According to HSE, Ce substituting for Sr in rock-salt SrO (Fm-3m) (1 in 16) (remark: doubtful: the moment doesn't fit the electron count, so bands are partly filled on this k-mesh) has a calculated widest band gap in the vicinity of the Fermi level of 2.361 eV, a calculated HOMO-LUMO gap of 0.000 eV, a cell spin magnetic moment of 1 μ_B and a maximum local spin moment of 0.972 μ_B. In the lab, undoped SrO (Fm-3m) shows a band gap of 5.8 eV.

According to r2SCAN+SOC, a neutral S vacancy (site 2 of 4) in CdS (R3m) (32-atom cell) has a calculated widest band gap in the vicinity of the Fermi level of 1.660 eV and a calculated HOMO-LUMO gap of 1.660 eV. In experiments on undoped CdS (P63mc), the band gap is 2.42 eV.

At the DFT-LDA level, an iridium dopant on a copper site in hexagonal delafossite YCuO2 (Ir doping level: 25%) (remark: doubtful: the moment doesn't fit the electron count, so bands are partly filled on this k-mesh) shows a calculated widest band gap in the vicinity of the Fermi level of 0.713 eV and a calculated HOMO-LUMO gap of 0.000 eV. Measurements on undoped YCuO2 (phase not stated) find an optical gap of 3.5 eV.

According to r2SCAN+rVV10, a cadmium dopant on an indium site (site 3 of 5) in Ga3 In5 S3 Se5 (#8) (Cd doping level: 10%) (remark: doubtful: the moment doesn't fit the electron count, so bands are partly filled on this k-mesh) has a calculated widest band gap in the vicinity of the Fermi level of 0.550 eV and a calculated HOMO-LUMO gap of 0.000 eV.

According to HSE03, Al2 As1 B4 N5 (#146) has a calculated widest band gap in the vicinity of the Fermi level of 4.125 eV and a calculated HOMO-LUMO gap of 4.125 eV.

At the HSE level, a hafnium dopant on a calcium site in triclinic CaGe2O5 (substitution level 1/4) shows a calculated widest band gap in the vicinity of the Fermi level of 3.001 eV and a calculated HOMO-LUMO gap of 3.001 eV.

At the HSE level, a nitrogen dopant on a sulfur site in ordered PbS0.5Se0.5 (#99) (substitution level 1/8) shows a calculated widest band gap in the vicinity of the Fermi level of 0.566 eV and a calculated HOMO-LUMO gap of 0.000 eV. As measured, undoped PbS0.5Se0.5 (alloy, Fm-3m) has a band gap of 0.33 eV (300 K).

According to r2SCAN+D3(BJ)-ATM, the neutral yttrium vacancy (site 1 of 2) in N2 Sc1 Y1 (#12) (32-atom supercell) has a calculated widest band gap in the vicinity of the Fermi level of 1.071 eV and a calculated HOMO-LUMO gap of 0.000 eV.

According to DSH, a sulfur dopant on an oxygen site (site 2 of 3) in ZnTa2O6 (zinc tantalate) (#44) (substitution level 1/24) has a calculated widest band gap in the vicinity of the Fermi level of 3.488 eV and a calculated HOMO-LUMO gap of 3.488 eV. In the lab, undoped ZnTa2O6 (Pbcn) shows a band gap of 4.36 eV.

At the PBE0 level, a calcium dopant on a strontium site in antiperovskite Sr3SnO (#221) (substitution level 1/24) shows a calculated widest band gap in the vicinity of the Fermi level of 0.722 eV and a calculated HOMO-LUMO gap of 0.722 eV.

According to r²SCAN, a neutral H interstitial in CuAsO4 (I-4) (24-atom cell) (remark: doubtful) has a calculated widest band gap in the vicinity of the Fermi level of 1.524 eV.

At the HSE level, Al1 As2 In7 P6 (#160) shows a calculated widest band gap in the vicinity of the Fermi level of 1.007 eV and a calculated HOMO-LUMO gap of 1.007 eV.